Computed values

| formula | space group | system | method | remark | result | experiment |
|---|---|---|---|---|---|---|
| In₂O | Pn-3m | - | PBE | doubtful | density 6.012 g/cm³ | In2O (phase not stated): density = 6.99 g/cm³ |
| cubic SnTiO3 | Pm-3m | - | MACE-MPA-0 (machine-learned potential) | - | longitudinal speed of sound in a polycrystal 7.082 km/s; transverse speed of sound in a polycrystal 3.680 km/s; elastic Debye temperature 531.7 K | - |
| tetradymite-type Sb₂SeTe₂ | - | +3.6% [0001] uniaxial strain | LDA | without LO-TO splitting | highest zone-center phonon frequency 183 cm-1 | unstrained Sb2SeTe2 (rhombohedral tetradymite-type, R-3m): highest zone-centre phonon = 168 cm⁻¹ (300 K, polarised micro-Raman) |
| CoAuZn3 | P3m1 | - | MACE-MPA-0 (machine-learned potential) | - | formation energy -0.02 eV/atom | - |
| cubic TiPbO₃ | - | - | PBE | - | shear modulus (Hill average) 92.89 GPa; Young's modulus (Hill average) 236.7 GPa; elastic constant C11 284.1 GPa; elastic constant C12 120.0 GPa; elastic constant C44 100.9 GPa | C11 = 234 GPa (cubic paraelectric, 783 K), C44 = 62 GPa (cubic paraelectric, 783 K); TiPbO3 (P4mm): Young's modulus = 81 GPa (298 K) |
| Al₈Cu₄Y | I4/mmm | biaxially strained by +2% in the (100) plane | PBE | doubtful | mean in-plane stress, positive in tension 3.859 GPa | - |
| Al₆NbTi | Cmmm | -1.5% [100] uniaxial strain | PET-OMat-S (machine-learned potential) | - | lowest optical phonon at the zone centre (negative if imaginary) 148.8 cm⁻¹ | - |
| MoSnO₅ | P2₁/m | biaxially strained by +1.6% in the (001) plane | LDA | - | theoretical smallest direct gap 2.472 eV | - |
| TaNaS₃ | R3c | - | PBEsol | - | density 4.802 g/cm³; mean distance to the nearest neighbour 2.410 Å; lattice constant a 6.631 Å; lattice constant c 16.35 Å; mean distance from the Ta site to its 6 nearest neighbours 2.434 Å | - |
| Zn2HfGeO6 | R3 | - | HSE06@PBE | - | theoretical smallest direct gap 4.634 eV | - |
| ordered PbS₀.₅Se₀.₅ | Pmm2 | +1% strain along [010], no Poisson relaxation | PBE | - | mean distance to the nearest neighbour 2.975 Å | - |
| BiMnSr₂O₆ | Fm-3m | - | LDA | - | density of states within about 0.2 eV of the Fermi level 0.157 states/eV per atom; spin polarisation near the Fermi level 5.28 %; largest spin moment on one atom 2.715 μB | - |
| L10 ZnPt | - | biaxially strained by +0.5% in the (001) plane | PBE | - | strain normal to the (001) plane -0.759 % | - |
| InB₃N₄ | Imm2 | at 3 GPa | LDA | doubtful | mean electron effective mass 0.84 m_e | - |
| ordered Ge₁.₅Si₁.₅N₄ | C2 | - | LDA | - | shortest distance from Si to its first shell of neighbours 1.724 Å; longest distance from Si to its first shell of neighbours 1.752 Å | - |
| NiIrSi₂ | Pmn2₁ | biaxially strained by +3% in the (001) plane | PBE | - | longest distance from Si to its first shell of neighbours 2.832 Å; strain normal to the (001) plane -2.751 % | - |
| Ga₂InLuO₆ | R3 | - | PBE | - | formation energy -2.16 eV/atom | - |
| TaTi₃O₈ | P2/m | - | r²SCAN | - | net magnetic moment 0.08 μB/atom | - |
| KLaZr2O6 | Amm2 | - | AM05 | doubtful | mean electron effective mass 0.64 m_e | - |
| GaIn₅AsP₂Sb₃ | Pm | - | HSE03 | doubtful: the step to a band edge, which was taken from another method's bands, may not hold here | theoretical band gap 0.00 eV | - |
| In₂Al₄As₄BiP | P3m1 | at 1.5 GPa | PBEsol | - | density of states within about 0.4 eV of the Fermi level 0.160 states/eV per atom | - |
| alpha-Ti | - | +1.5% [1-100] uniaxial strain | PBE | - | lowest optical phonon at the zone centre (negative if imaginary) 133.3 cm⁻¹ | - |
| Pb₅SiC₂ | P3m1 | (0001)-plane biaxial strain: +1.5%, cell clamped out of plane | r²SCAN | - | density of states within about 0.2 eV of the Fermi level 0.479 states/eV per atom; energy relative to the unstrained cell 4.886 meV/atom; mean in-plane stress, positive in tension 2.131 GPa | - |
| ordered Hg₀.₅Zn₀.₅S₀.₇₅Te₀.₂₅ | P3m1 | +4.5% shear deformation between [1-100] and [0001] | PET-OMAD-S (machine-learned potential) | - | energy relative to the unstrained cell 2.692 meV/atom; shear stress 0.775 GPa | - |